## (110)-oriented RhIr$_{3}$Si$_{2}$ surface [P-4m2, #115]
r²SCAN results
workfunction: 4.92 eV

## OsSbS [Pbca, #61]
r2SCAN+rVV10 results
volume per atom: 18.2 Å³ per atom

## monoclinic zinc metasilicate pyroxene
r2SCAN+rVV10 results
volumetric mass density: 4.32 g/cc
energy relative to the most stable decomposition products: 14 meV atom⁻¹
cohesive energy of the solid: 5.51 eV atom⁻¹
expt.: ZnSiO3 (ilmenite, R-3): density = 5.253 g/cm³ (X-ray density, powder X-ray diffraction)

## RhTaO4 [P2/c]
HSEsol results
net magnetic moment μ: 0.00 μB per atom

## InGa$_{2}$AlO$_{6}$ [C2/c, #15]
r²SCAN results
elastic shear modulus: 79 GPa
Young's modulus: 207 GPa

## (-111)-oriented OsSi$_{2}$P$_{4}$ surface [P1, #1]
r²SCAN results
remark: may be polar
surface energy: 1.44 J/m2

## HgBeSe2 [I-42d], Li on Be's site
the study of a defect (r2SCAN, against HSE06's band edges) results
formation energy of the dopant with the Fermi level at midgap: 0.18 eV

## Hg3W8Se16 [P-3m1]
r2SCAN+rVV10 results
volumetric mass density: 9.14 g/cc
energy relative to the most stable decomposition products: 26 meV atom⁻¹
cohesive energy of the solid: 4.69 eV atom⁻¹

## TlCdF3 [P4/nmm]
r2SCAN+rVV10 results
net magnetic moment μ: 0.00 μB per atom

## TaNb$_{2}$O$_{6}$ [P4$_{2}$/mnm, #136]
GGA-PBEsol results
volume per atom: 11.7 Å³ per atom

## LaBiO3 [C2/m]
r2SCAN+U results
computed bandgap energy: 2.56 eV

## spinel cadmium selenochromite [Fd-3m, #227]
r²SCAN results
volume per atom: 22.6 Å³ per atom
expt.: volume = 22.12 Å³/atom (diffraction)

## AuHf15Ti7NbO48 [Cmm2]
r²SCAN results
volume per atom: 11.9 Å³ per atom

## Sc$_{3}$Sb$_{2}$ [P4/nmm, #129]
r²SCAN results
volumetric mass density: 5.18 g/cc
energy relative to the most stable decomposition products: 17 meV atom⁻¹
cohesive energy of the solid: 4.41 eV atom⁻¹
total density of states (TDOS) at E$_{F}$: 0.41 per eV per atom

## CuP15 [P-1]
r²SCAN results
elastic shear modulus: 15 GPa
Young's modulus: 36 GPa

## W42Tc6Si11 [Pmm2]
r²SCAN results
E$_{form}$: -0.14 eV atom⁻¹

## (10-1)-oriented TlTiTaO$_{6}$ surface [P2$_{1}$/c, #14]
r2SCAN+U results
surface energy: 0.87 J/m2

## LuCuS$_{2}$ [C2/m, #12]
r2SCAN+rVV10 results
net magnetic moment μ: 0.00 μB per atom

## HgCd$_{3}$TeSe$_{3}$ [R3m, #160]
r2SCAN+rVV10 results
volumetric mass density: 6.24 g/cc
cohesive energy of the solid: 2.46 eV atom⁻¹

## Ac$_{4}$Bi$_{2}$MgO$_{4}$ [I4/mmm, #139]
r²SCAN results
volume per atom: 23.3 Å³ per atom

## Cu2HgSiTe3S [Cm]
HSE06+D3 results
net magnetic moment μ: 0.00 μB per atom

## BaB4N5H [Pnma]
r²SCAN results
volume per atom: 13.0 Å³ per atom

## KY$_{3}$Si$_{4}$ [Pmmn, #59]
r²SCAN results
E$_{form}$: -0.67 eV atom⁻¹

## (101)-oriented Sm$_{2}$HfN$_{3}$ surface [P2$_{1}$/m, #11]
r²SCAN results
r2SCAN-calculated energy of nondissociative adsorption of NH$_{3}$: -0.65 eV

## Ca$_{3}$NTe [Pm-3m, #221]
r²SCAN results
net magnetic moment μ: 0.00 μB per atom

## Mg$_{2}$Sc$_{7}$InZrTe$_{14}$Se$_{2}$ [R3m, #160]
r²SCAN results
volumetric mass density: 4.92 g/cc
energy relative to the most stable decomposition products: 18 meV atom⁻¹
cohesive energy of the solid: 4.13 eV atom⁻¹

## InSbO4 [I41md]
r²SCAN results
volume per atom: 12.3 Å³ per atom

## (010)-oriented Pt$_{2}$AgAu$_{3}$ surface [Cmcm, #63]
r2SCAN+rVV10 results
surface energy: 1.49 J/m2

## (001)-oriented Li$_{8}$TaO$_{6}$ surface [P-1, #2]
r²SCAN results
remark: on (001), next to Li
r²SCAN barrier height E$_{b}$ for dissociative chemisorption of gaseous CH$_{4}$: 1.24 eV
r2SCAN energy of CH$_{4}$ fragments coadsorbed on neighboring sites: -0.98 eV
r2SCAN TS energy for CH$_{4}$ dissociation relative to the gas-phase molecule and clean surface: 1.24 eV

## Ni5Ir10Au3 [P-3m1]
r²SCAN results
volumetric mass density: 18.59 g/cc
energy relative to the most stable decomposition products: 67 meV atom⁻¹
cohesive energy of the solid: 5.76 eV atom⁻¹
total density of states (TDOS) at E$_{F}$: 0.94 per eV per atom

## Mg5O4Te [C2], (001) surface
r²SCAN results
surface energy: 0.39 J/m2

## RbSbO$_{3}$ [Pn-3, #201], ISPIN = 1
r2SCAN+rVV10 results
volumetric mass density: 5.55 g/cc
cohesive energy of the solid: 4.24 eV atom⁻¹